DFT results

| Compound | Symmetry | System | Functional | Remark | Result | expt. |
|---|---|---|---|---|---|---|
| Co<sub>3</sub>Sn<sub>2</sub> | P4/mmm, tetragonal | on the lattice of Co3Ga2 | optPBE-vdW | doubtful | electronic density of states near the Fermi level (within about 0.2 eV) 0.993 states/eV per atom; spin polarization near the Fermi level -47.81 % | - |
| TiCrN | P4/nmm, tetragonal | - | r2SCAN meta-GGA | - | electronic density of states near the Fermi level (within about 0.2 eV) 0.574 states/eV per atom; polycrystalline shear modulus in the Voigt-Reuss-Hill approximation 167.7 GPa; Young's modulus (Voigt–Reuss–Hill average) 418.4 GPa; elastic tensor component C<sub>11</sub> 515.8 GPa; elastic tensor component C<sub>12</sub> 151.7 GPa; elastic tensor component C<sub>13</sub> 164.4 GPa | - |
| MnNbZn<sub>6</sub> | P4/mmm, tetragonal | - | HSE06 hybrid DFT | - | electronic density of states near the Fermi level (within about 0.2 eV) 0.230 states/eV per atom; spin polarization near the Fermi level -8.71 %; maximum local spin moment 4.155 μ_B | - |
| TiZr<sub>2</sub>Rh<sub>4</sub>Zn | R-3m, rhombohedral | - | TM | - | electronic density of states near the Fermi level (within about 0.2 eV) 0.923 states/eV per atom | - |
| HfTiMoPd | P4mm, tetragonal | +3.6% biaxial strain in the (001) plane, other dimensions held | r2SCAN meta-GGA | - | electronic density of states near the Fermi level (within about 0.2 eV) 0.707 states/eV per atom; average Fermi velocity 3.825 10⁵ m/s; energy relative to the unstrained structure 49.57 meV/atom; mean in-plane stress (negative in compression) 12.27 GPa | - |
| Cu<sub>4</sub>Ag<sub>3</sub>Sn<sub>3</sub> | P3m1, trigonal | - | r2SCAN meta-GGA | doubtful | electronic density of states near the Fermi level (within about 0.2 eV) 0.350 states/eV per atom | - |
| CdWN<sub>2</sub> | P6<sub>3</sub>/mmc, hexagonal | - | DFT-LDA | - | electronic density of states near the Fermi level (within about 0.2 eV) 0.115 states/eV per atom | - |
| NiAgCuAl | Pmmm | - | HSE12s | - | electronic density of states near the Fermi level (within about 0.2 eV) 0.283 states/eV per atom; average Fermi velocity 9.207 10⁵ m/s | - |
| CoPd<sub>2</sub> | C2/m, monoclinic | no spin | r2SCAN meta-GGA | - | electronic density of states near the Fermi level (within about 0.2 eV) 2.186 states/eV per atom; total energy with respect to the ferromagnetically initialised solution 950.3 meV per Co atom | - |
| TiSn<sub>2</sub>Se<sub>6</sub> | - | isolated sheet, +1% biaxial strain in its plane | DFT (PBEsol) | - | electronic density of states near the Fermi level (within about 0.2 eV) 0.241 states/eV per atom; energy relative to the unstrained structure 1.790 meV/atom; mean normal membrane stress (tension positive) 0.723 N/m | - |
| Tl2PdSe2 | Immm | - | DFT (PBEsol) | - | electronic density of states near the Fermi level (within about 0.2 eV) 0.180 states/eV per atom | - |
| NiAs-type ZrTe | P63/mmc | - | MS2 | - | electronic density of states near the Fermi level (within about 0.2 eV) 0.384 states/eV per atom | - |
| hexagonal MnNiSi | - | - | HISS | - | electronic density of states near the Fermi level (within about 0.2 eV) 0.241 states/eV per atom; spin polarization near the Fermi level -3.79 %; maximum local spin moment 4.173 μ_B | - |
| Cu<sub>6</sub>AlGe | P4/mmm, tetragonal | - | vdW-DF | - | electronic density of states near the Fermi level (within about 0.2 eV) 0.291 states/eV per atom | - |
| A15 Nb<sub>3</sub>Al | Pm-3n, cubic | at 1.5 GPa | HSE06 hybrid DFT | - | electronic density of states near the Fermi level (within about 0.2 eV) 1.231 states/eV per atom | - |
| Pd<sub>6</sub>Cu<sub>2</sub>B | Fm-3m, cubic | on the lattice of Pd6Ag2B | HSEsol | - | electronic density of states near the Fermi level (within about 0.2 eV) 0.263 states/eV per atom | - |
| TiNb4 | I4/m | - | SCAN | - | electronic density of states near the Fermi level (within about 0.2 eV) 1.507 states/eV per atom | - |
| CoPtFe6 | P-6m2 | - | DFT (PBEsol) | not the ground state | electronic density of states near the Fermi level (within about 0.2 eV) 1.280 states/eV per atom; spin polarization near the Fermi level -65.58 %; maximum local spin moment 2.643 μ_B | - |
| SnTe | P6<sub>3</sub>/mmc, hexagonal | on the lattice of PbTe | r2SCAN+rVV10 | - | electronic density of states near the Fermi level (within about 0.2 eV) 0.127 states/eV per atom | - |
| LaZrPd<sub>6</sub> | P4/mmm, tetragonal | - | HSE06 hybrid DFT | - | electronic density of states near the Fermi level (within about 0.2 eV) 0.160 states/eV per atom | - |
| CsCl-type PdIn | - | - | HSE06 hybrid DFT | - | electronic density of states near the Fermi level (within about 0.2 eV) 0.249 states/eV per atom; average Fermi velocity 14.45 10⁵ m/s | - |
| Fe<sub>3</sub>Pt | Pm-3n, cubic | spins parallel | DFT (PBEsol) | - | electronic density of states near the Fermi level (within about 0.2 eV) 0.951 states/eV per atom; spin polarization near the Fermi level -53.04 %; maximum local spin moment 2.660 μ_B | Fe3Pt (Pm-3m): ordered moment 2.7 μB (for Fe) |
| Mg<sub>2</sub>Sc<sub>2</sub>Ti | I4/mmm, tetragonal | - | BLYP | - | electronic density of states near the Fermi level (within about 0.2 eV) 0.885 states/eV per atom | - |
| LaCuSe | P4/nmm, tetragonal | on the lattice of LaAuSe | MS0 | - | electronic density of states near the Fermi level (within about 0.2 eV) 0.081 states/eV per atom | - |